CsTmCdTe3 (cesium thulium cadmium telluride) [Cmcm]
functional: optB86b-vdW
volume: 36.1 Å³/atom
measured: volume = 36.54 Å³/atom (293 K, diffraction)

1T-ZrSe2
functional: B3LYP
remark: it relaxed far from the starting structure
volume: 41.3 Å³/atom

Cs2HgCl4 [Pnma]
functional: PBE+D3
volume: 36.1 Å³/atom
measured: volume = 35.38 Å³/atom (diffraction)

NdN (neodymium nitride) [Fm-3m]
functional: LAK
volume: 17.6 Å³/atom
measured: volume = 16.87 Å³/atom (diffraction)

rock-salt ThC [Fm-3m]
functional: RPBE
volume: 19.4 Å³/atom

Na2B8O13 [P21/c]
functional: AM05
volume: 11.2 Å³/atom
measured: volume = 10.47 Å³/atom (diffraction)

LiOH [P4/nmm]
functional: RPBE
remark: it relaxed far from the starting structure
volume: 11.9 Å³/atom
measured: volume = 9.08 Å³/atom (diffraction)

monoclinic B2S3
functional: LAK
volume: 20.8 Å³/atom
measured: volume = 20.04 Å³/atom (diffraction)

rock-salt TmAs
functional: rev-vdW-DF2
volume: 23.1 Å³/atom
measured: volume = 23.28 Å³/atom (diffraction)

LaOBr [P4/nmm]
functional: revTPSS
volume: 21.3 Å³/atom
measured: volume = 21.07 Å³/atom (diffraction)

TaMn2 [P63/mmc]
functional: LDA
volume: 12.4 Å³/atom
measured: volume = 13.26 Å³/atom (diffraction)

spinel MgCr2O4
functional: revPBE+D3
volume: 10.4 Å³/atom
measured: volume = 10.33 Å³/atom (diffraction)

NiPS3 [C2/m]
functional: PBE+U
volume: 22.6 Å³/atom

PrFe4P12 [Im-3]
functional: BEEF-vdW
volume: 14.1 Å³/atom
measured: volume = 14.03 Å³/atom (diffraction)

Gd5Si3 [P63/mcm]
functional: PBEsol
volume: 24.5 Å³/atom
measured: volume = 25.19 Å³/atom (diffraction)

Ag2In2GeSe6 [Cc]
functional: B3LYP
volume: 29.4 Å³/atom
measured: volume = 25.76 Å³/atom (diffraction)

V5Ge3 (vanadium germanide) [I4/mcm]
functional: r²SCAN-L
volume: 13.7 Å³/atom
measured: V5Ge3 (P63/mcm): volume = 14.23 Å³/atom (diffraction)

C15 NbCo2
functional: MACE-MPA-0 (a learned potential that was trained on PBE), at its own relaxed structure and not DFT's
volume: 12.8 Å³/atom
measured: volume = 12.95 Å³/atom (diffraction)

OsO2 (osmium oxide) [P42/mnm]
functional: revPBE
volume: 11.0 Å³/atom
measured: volume = 10.75 Å³/atom (diffraction)

UB4 (uranium boride) [P4/mbm]
functional: SCAN
volume: 9.7 Å³/atom
measured: volume = 9.97 Å³/atom (diffraction)

Tl3AsS4 fangite
functional: PBE+D3
remark: D3 may have made this false
volume: 29.4 Å³/atom
measured: volume = 27.39 Å³/atom (diffraction)

Ba2BiFeS5 (barium bismuth iron sulfide) [Pnma]
functional: r²SCAN0
volume: 27.3 Å³/atom
measured: volume = 26.52 Å³/atom (293 K, diffraction)

wurtzite CuH
functional: LDA
volume: 7.4 Å³/atom
measured: volume = 8.36 Å³/atom (diffraction)

BN [F-43m]
functional: vdW-DF2
volume: 6.1 Å³/atom
measured: volume = 5.91 Å³/atom (diffraction)